First-principles data

AlZnON (space group Pmc21) by r2SCAN → atomic volume 11.0 A^3/atom
Al3AsSe2S (space group Cm), temperature: 300 by Boltzmann equation in PET-MAD, on a structure that the potential relaxed and DFT didn't → wave-like tunneling fraction of κ_L at 300 K from the Boltzmann transport equation with a machine learning potential 0.46 %, relative weight of the four-phonon channel in the scattering of phonons that carry heat, from MLIP-based Boltzmann transport at 300 K 9.3 %, phonon MFP at 50% of cumulative κ_L at 300 K from the Boltzmann transport equation with an MLIP 113.4 nm, a-axis lattice thermal conductivity at 300 K (BTE, machine-learned potential) 13.60 W/m-K, lattice contribution to the thermal conductivity along b at 300 K (Boltzmann transport, ML interatomic potential) 20.11 W/m-K, κ_L along c at 300 K (MLIP-BTE) 10.65 W/m-K
monoclinic gadolinium sesquioxide (space group C2/m) by HSE06 → theoretical smallest direct gap 5.29 eV; vs experimental value: optical gap 5.1 eV (roughly, at an unstated temperature, by electron energy-loss spectroscopy, on a thinned polycrystal)
BeTi3B5 (space group P-62m), spin-orbit: if heavy by phonons alone in r2SCAN, at 300 K → phonon-limited electrical resistivity at 300 K 7.91 μΩ·cm, electronic mean free path ℓ at T = 300 K from r²SCAN, with any spin–orbit coupling correction included 19.2 nm
MgLi2Se2 (space group P-3m1) by r2SCAN+rVV10 → bulk modulus B 49 GPa
NbKS2 (space group P63/mmc) by evGW0 from r2SCAN → minimum vertical QP gap in eigenvalue-only self-consistent GW with fixed W (evGW0) 1.81 eV
Sn5SiO3 (space group P21) by r2SCAN, with independent particles → optical constant k of the film at 365 nm 2.44, film n at 365 nm 2.86
AlSr2GeO6 (space group Fm-3m) by r2SCAN → volumetric mass density 5.60 g/cm³, E_compound − E_competing phases 99 meV atom⁻¹, cohesive energy E_c 5.48 eV/atom, total DOS at the Fermi energy 0.40 per eV per atom
Pb3(AsO4)2 (space group P21/c) by r2SCAN → rigidity modulus 25 GPa, elastic modulus (E) 64 GPa
BaTeF6 (space group P21) by a fit to the RPA's screening (on r2SCAN's bands) → reciprocal screening length 1.39 Å⁻¹
HfY2O5 (space group C2/c) by r2SCAN → atomic volume 13.6 A^3/atom
InAl3Sb4 (space group P3m1) by r2SCAN with spin-orbit coupling → VB-edge spin splitting Δ_v from r2SCAN 0.000 meV, VBM k-linear spin-splitting strength (r2SCAN+SOC) 0.00 eV Å, Rashba character of the spin texture around the valence band maximum in r²SCAN 0.00 %, r²SCAN spin-splitting energy ΔE at the CBM 7 meV, r²SCAN linear spin-splitting constant α_CBM 0.41 eV Å
chalcopyrite BeGeAs2, temperature: 300, grain: 20 by Boltzmann equation in r2SCAN+rVV10 → orientation-averaged phonon thermal conductivity at 300 K from r²SCAN Boltzmann transport calculations 46.99 W/m-K, κ_lat along the lowest-conductivity axis (T = 300 K, BTE, r²SCAN) 45.87 W/m-K, ratio of κ_L in the most conductive direction to that in the least conductive at 300 K (Boltzmann transport, r²SCAN) 1.04, average phonon linewidth-to-frequency ratio at 300 K from the Boltzmann transport equation with r2SCAN 0.25 %, relative coherence contribution to the lattice thermal conductivity at 300 K (BTE, r2SCAN) 0.29 %, average lattice thermal conductivity at 300 K for a grain size of 20 nm (r2SCAN+rVV10) 5.77 W/m-K
stage-1 LiC6 by r2SCAN+rVV10 → formation energy per atom -0.03 eV/atom
Bi3S4Cl (space group R3m) by an optimally tuned hybrid (PBE-based) → tuned short-range Fock exchange fraction α 18.0 %, ⟨r²⟩ − ⟨r⟩² of the Wannier function used for tuning 3.66 Å²
IrMnMg2O6 (space group R3) by r2SCAN → formation energy per atom -2.02 eV/atom
AlGe2Si2As (space group P3m1), (10-13) surface plane by r2SCAN (remark: may be polar) → specific surface energy 1.23 J/m^2
VCoB3 (space group Cmcm), spin-orbit: if heavy by linear response in r2SCAN → electron-phonon coupling constant 0.22
FeDyB4 (space group P4/mmm) by r2SCAN+DMFT at 600 K with a fixed double counting (remark: 4f levels left out) → daylight transmittance of a 10 nm film of the metal from dynamical mean-field theory 29 %, theoretical paramagnetic-state gap in the dynamical mean-field theory calculation of optical properties 0.0 eV, DMFT optical spectral weight below 0.5 eV relative to band theory 71 %, α_DMFT(λ = 5000 nm) 23.2 per μm, DMFT-calculated reflectivity R at λ = 5000 nm 82 %, α_sol (flat surface, DMFT) 52 %
Bi2SnSr10RbSb7 (space group Iba2), temperature: 300 by Boltzmann equation in PET-MAD, on a structure that the potential relaxed and DFT didn't → average κ_L at 300 K (MLIP, BTE) 0.38 W/m-K, lattice thermal conductivity (LTC) along the highest-LTC direction, MLFF-based BTE, 300 K 0.41 W/m-K, phonon thermal conductivity κ_ph in the direction where it is lowest, from the Boltzmann equation with an ML potential at 300 K 0.35 W/m-K, anisotropy factor κ_lat(max)/κ_lat(min) at T = 300 K from the BTE with MLIP force constants 1.19, directionally averaged lattice thermal conductivity κ_L of the isotopically pure crystal at 300 K from the phonon BTE with an ML potential 0.38 W/m-K, mode-averaged relative phonon linewidth ⟨Γ/ω⟩ (MLFF + BTE, 300 K) 3.81 %
AgZn2O4B (space group Pbca) by HSE06 → total magnetic moment per atom 0.00 μ_B/atom
PtCo7 (space group P-6m2) by phonons alone in PBEsol, with the spins held in order, at 300 K → phonon-limited electrical resistivity at 300 K 4.11 μΩ·cm, phonon-limited electron MFP at 300 K 43.9 nm
Ru5FeB12 (space group P-62m) by PBEsol (remark: the magnetic order is undecided) → total magnetic moment per atom 0.01 μ_B/atom
ordered W0.5Mo0.5S2 (space group P-6m2) by HSE06+D3 → atomic volume 16.7 A^3/atom
sulvanite-type copper tantalum selenide by Meep, on r2SCAN with the gap of HSE06 → WGP ER (λ = 248 nm) 25.4 dB, TM transmittance of the wire-grid polarizer at 248 nm 45 %
SnGaZnAs3 (space group C2221), (011) surface plane by r2SCAN → ionisation energy 5.09 eV
CuLiNaAsSe2S2 (space group C2), temperature: 300 by Boltzmann equation in PET-MAD, on a structure that the potential relaxed and DFT didn't → average κ_L at 300 K (MLIP, BTE) 1.50 W/m-K, lattice thermal conductivity (LTC) along the highest-LTC direction, MLFF-based BTE, 300 K 1.87 W/m-K, phonon thermal conductivity κ_ph in the direction where it is lowest, from the Boltzmann equation with an ML potential at 300 K 1.20 W/m-K, anisotropy factor κ_lat(max)/κ_lat(min) at T = 300 K from the BTE with MLIP force constants 1.56, directionally averaged lattice thermal conductivity κ_L of the isotopically pure crystal at 300 K from the phonon BTE with an ML potential 1.51 W/m-K, mode-averaged relative phonon linewidth ⟨Γ/ω⟩ (MLFF + BTE, 300 K) 4.43 %
rock salt nickelous oxide, temperature: 300, mass of: Ni, mass: 24.3 by Boltzmann equation in r2SCAN+U, with Ni's mass set to 24.3 (remark: without scattering by spins) → b-axis lattice thermal conductivity κ_l at T = 300 K from Boltzmann transport theory in r2SCAN+U, with one element assigned a different mass 79.23 W/m-K, κ_ph ∥ c (300 K, phonon BTE, r2SCAN+U, mass of one atomic species changed) 79.23 W/m-K
Li2AcAlS4 (space group P3121) by r2SCAN → atomic volume 21.7 A^3/atom
NbGe2 (niobium digermanide) (space group Pnma) by anisotropic Eliashberg theory in r2SCAN → anisotropic Eliashberg T_c (r2SCAN, with any spin-orbit correction) 3.9 K
BiLa2NaSeS (space group P-3m1) by r2SCAN with the gap of HSE06, with independent particles → optical constant k of the film at 248 nm 1.50, film n at 248 nm 2.45
MgAl2Te4 (space group I-42m), (001) surface by r2SCAN+rVV10 → specific surface energy 0.50 J/m^2